- β-SbO2 (C2/c, No. 15): r2SCAN theoretical least direct gap slope with log volume -5.67 eV, hydrostatic bulk modulus 95.4 GPa; vs measured: bulk modulus = 105 GPa (powder, 296 K, synchrotron XRD in a diamond anvil cell)